Computed values

* TlFeMo2O8 (P-3m1): r2SCAN+U (remark: the magnetic order is undecided) magnetization M 0.00 μ_B/atom
* L12 TiNi3: BEEF-vdW mean atomic volume 11.9 Å^3/atom; vs lab value: TiNi3 (P63/mmc): volume 11.67 Å³/atom (diffraction)
* K3In2Br5 (I4/mmm, no. 139): HSE06 calculated lowest direct bandgap 2.27 eV
* GdPt2Ga2 (P4/nmm, no. 129): r²SCAN largest atom-resolved magnetic moment 7.11 μB, saturation magnetisation μ_0M_s 0.00 T, magnitude of the spin polarization at the Fermi level 0.0 %, energetic preference for ferromagnetism over the lowest-lying alternative ordering -7 meV per magnetic atom
* CaCo5 (P6/mmm, no. 191): GGA-PBE largest atom-resolved magnetic moment 1.74 μB, saturation magnetisation μ_0M_s 1.10 T, magnitude of the spin polarization at the Fermi level 82 %, energetic preference for ferromagnetism over the lowest-lying alternative ordering 87 meV per magnetic atom
* NaOH (P63/m, no. 176): GGA-PBE mean atomic volume 14.9 Å^3/atom; vs lab value: NaOH (P21/m): volume 10.98 Å³/atom (diffraction)
* TlAgAsTe2 (P21/c): r2SCAN+rVV10 magnetization M 0.00 μ_B/atom
* VOF (P21/c, no. 14): r²SCAN magnetization M 0.00 μ_B/atom
* MnCr2O5 (C2/c, no. 15): r2SCAN+U density 5.07 g/cc, E_hull (compound itself excluded from the hull) 35 meV per atom
* LaCuOTe (P4/nmm, no. 129): r²SCAN mean atomic volume 20.5 Å^3/atom
* U2Fe2Sn (P4/mbm): r²SCAN heat of formation -0.01 eV atom⁻¹
* LiGdGa (P-62m, no. 189): r²SCAN bulk modulus 49 GPa